{"formula": "tetragonal Hf₂MoCd", "sg": "P4/mmm", "xc": "r2SCAN", "density of states within about 0.2 eV of the Fermi level [states/eV per atom]": 0.685, "mean Fermi velocity [10⁵ m/s]": 3.942, "shear modulus (Hill average) [GPa]": 50.74, "Young's modulus (Hill average) [GPa]": 133.9, "elastic constant C11 [GPa]": 215.3, "elastic constant C12 [GPa]": 98.45}
{"formula": "FeSi-type RuSi", "sg": "P213", "case": "+1.5% biaxial strain in the (111) plane, other dimensions held", "xc": "HSE06", "mean distance to the nearest neighbour [Å]": 2.375, "shortest distance from Si to its first shell of neighbours [Å]": 2.359, "longest distance from Si to its first shell of neighbours [Å]": 2.961}
{"formula": "orthorhombic indium(I) bromide", "sg": "Cmcm", "xc": "LDA", "lowest optical phonon at the zone centre (negative if imaginary) [cm⁻¹]": 24.23}
{"formula": "Fe3Si", "sg": "Fm-3m", "observed": "C11 232 GPa (single crystal, 293 K, ultrasonic), C12 156 GPa (single crystal, 293 K, ultrasonic), C44 135 GPa (single crystal, 293 K, ultrasonic), ordered moment 2.2 μB (D0_3 (AlFe3 type), for Fe, 0 K, C site)", "xc": "HSE06", "density of states within about 0.2 eV of the Fermi level [states/eV per atom]": 0.654, "spin polarisation near the Fermi level [%]": -65.24, "elastic constant C11 [GPa]": -124.2, "elastic constant C12 [GPa]": 347.0, "elastic constant C44 [GPa]": -206.3, "largest spin moment on one atom [μB]": 2.890}
{"formula": "KHgBr3", "sg": "Pm-3m", "xc": "LDA", "Poisson's ratio (Hill average)": 0.366, "longitudinal speed of sound in a polycrystal [km/s]": 3.068, "transverse speed of sound in a polycrystal [km/s]": 1.409, "elastic Debye temperature [K]": 148.7}
{"formula": "triclinic HfZr₃O₈", "sg": "P1", "xc": "r2SCAN+rVV10", "remark": "doubtful: it includes the strain energy of another functional's geometry", "formation energy [eV per atom]": -3.9}
{"formula": "wurtzstannite CZTS", "case": "at 4 gigapascals", "observed": "Cu2ZnSnS4 (I-4) at ambient pressure: volume 20.02 Å³/atom (293 K, diffraction)", "xc": "PET-OMat-S+D3(BJ) (machine-learned potential)", "volume [Å³ per atom]": 19}
{"formula": "tetragonal AuPd₂In₂", "sg": "I4mm", "xc": "PBEsol", "calculated band gap [eV]": 0.0}
{"formula": "trigonal antimony(III) telluride", "sg": "P3̄m1", "case": "+3% [11̄00] uniaxial strain, lateral dimensions fixed", "xc": "GW (G0W0@r2SCAN)", "calculated smallest direct gap [eV]": 0.590}
{"formula": "hexagonal Ti₄GaC₂S", "sg": "P6̄m2", "xc": "MACE-MPA-0 (machine-learned potential)", "formation energy [eV per atom]": -1.0}
{"formula": "trigonal Ba₂NiPtS₆", "sg": "P3m1", "xc": "PET-OMAD-S (machine-learned potential)", "volume [Å³ per atom]": 22}
{"formula": "Ta5C4N", "sg": "R-3m", "xc": "PBEsol", "formation energy [eV per atom]": -0.8}